When a two-dimensional structure of Cr2F3Cl3 (R3) (1 layer) is calculated with LDA+U, the maximum local spin moment is 2.878 μB.
We ran PBE on a two-dimensional structure of TiCrBr3Cl3 and found that its maximum local spin moment is 2.902 μB.
We ran PBE on CeCuZnP2 (P3m1) and found that its maximum local spin moment is 0.809 μB.
When Ni3SO6 (R3) is calculated with PBE+U, the maximum local spin moment is 1.773 μB.
We ran r²SCAN on CrReO4 (P-43m) and found that its maximum local spin moment is 3.237 μB. In experiments on CrReO4 (C2/m), the ordered moment is 1.91 μB (for Cr, 2 K, neutron powder diffraction).
We ran LDA on a two-dimensional structure of CdCl2-type cobaltous chloride (2 layers) and found that its maximum local spin moment is 2.418 μB.
We ran r²SCAN on Si8O15N (C2) and found that its maximum local spin moment is 0.549 μB.
We ran PBE on CsVAs2Te7 (C2) and found that its maximum local spin moment is 1.760 μB.